First-principles data

LiNiCdIn (F-43m) by r²SCAN -> energy of formation -0.22 eV/atom
U6C5As3 (C2/m) by r²SCAN -> energy of formation -0.63 eV/atom
MnPtGa (Ima2) by r²SCAN -> largest atomic moment 4.02 μB, magnetisation 1.02 T, size of the spin polarisation at Fermi level 32 %, lead of parallel spins over the best other order 18 meV per magnetic atom; vs measured: MnPtGa (Ni2In type, P63/mmc): saturation moment per atom = 0.8767 μB (powder, 4 K, VSM magnetometry)
Cs3RbO2 (cesium rubidium oxide) (R3m, rhombohedral) by r2SCAN+rVV10 -> density 4.59 g/cm³, energy above competing phases 16 meV/atom, cohesive energy 2.64 eV/atom